DFT results

[r²SCAN] Ti₂CoCuAl₄ (R-3m, #166), biaxially strained by +0.5% in the (11-20) plane: c-axis lattice parameter = 20.82 Å, density = 4.807 g cm⁻³, ⟨d_NN⟩ = 2.515 Å, shortest Cu–neighbor distance in the first coordination shell = 2.708 Å, longest center-to-vertex distance in the Cu coordination polyhedron = 2.918 Å, out-of-plane strain ε_⊥ for the (11-20) orientation = -0.675 %
[r²SCAN] GaSnBi (I4mm, #107), biaxially strained by -0.5% in the (100) plane: c-axis lattice parameter = 12.13 Å, density = 8.575 g cm⁻³, ⟨d_NN⟩ = 3.057 Å, shortest Bi–neighbor distance in the first coordination shell = 3.144 Å, longest center-to-vertex distance in the Bi coordination polyhedron = 3.581 Å, out-of-plane strain ε_⊥ for the (100) orientation = 0.504 %
[HSE06] Cu₂HgTiS₄ (I-42m, #121), under uniaxial strain of +0.75% in the [100] direction: c-axis lattice parameter = 10.70 Å, density = 5.120 g cm⁻³, ⟨d_NN⟩ = 2.324 Å, shortest Hg–neighbor distance in the first coordination shell = 2.556 Å, longest center-to-vertex distance in the Hg coordination polyhedron = 2.556 Å, mean transverse normal strain = -0.323 %
[r²SCAN] LaFeSi (P4/nmm, #129), biaxially strained by +1.5% in the (100) plane: c-axis lattice parameter = 7.345 Å, density = 6.004 g cm⁻³, ⟨d_NN⟩ = 2.530 Å, shortest Si–neighbor distance in the first coordination shell = 2.304 Å, longest center-to-vertex distance in the Si coordination polyhedron = 2.329 Å, out-of-plane strain ε_⊥ for the (100) orientation = -0.740 %; vs observed: unstrained LaFeSi (tetragonal layered 111-type, P4/nmm): a = 4.11, c = 7.16 Å (powder X-ray diffraction)
[r²SCAN] Sc5Sb4Se (I4/m), +1.5% uniaxial strain along [100]: c-axis lattice parameter = 5.818 Å, density = 5.304 g cm⁻³, ⟨d_NN⟩ = 2.876 Å, shortest Sc–neighbor distance in the first coordination shell = 2.832 Å, longest center-to-vertex distance in the Sc coordination polyhedron = 2.966 Å, mean transverse normal strain = -0.298 %
[r²SCAN] Sc₄CoCu₂Ga (R-3m, #166), biaxially strained by -1.2% in the (10-10) plane: c-axis lattice parameter = 22.10 Å, density = 5.439 g cm⁻³, ⟨d_NN⟩ = 2.697 Å, shortest Ga–neighbor distance in the first coordination shell = 2.839 Å, longest center-to-vertex distance in the Ga coordination polyhedron = 3.232 Å, out-of-plane strain ε_⊥ for the (10-10) orientation = 1.087 %
[r²SCAN+D3(BJ)] CuAl₂Se₄ (R-3m, #166) (remark: doubtful: two programs disagree under rev-vdW-DF2): c-axis lattice parameter = 38.48 Å
[r²SCAN] D019 WIr₃ (P6₃/mmc, #194), biaxially strained by +1.6% in the (11-20) plane: c-axis lattice parameter = 4.475 Å, density = 21.26 g cm⁻³, ⟨d_NN⟩ = 2.729 Å, shortest W–neighbor distance in the first coordination shell = 2.733 Å, longest center-to-vertex distance in the W coordination polyhedron = 2.791 Å, out-of-plane strain ε_⊥ for the (11-20) orientation = -0.975 %; vs observed: unstrained WIr3 (P63/mmc): a = 5.496, c = 4.39 Å (diffraction)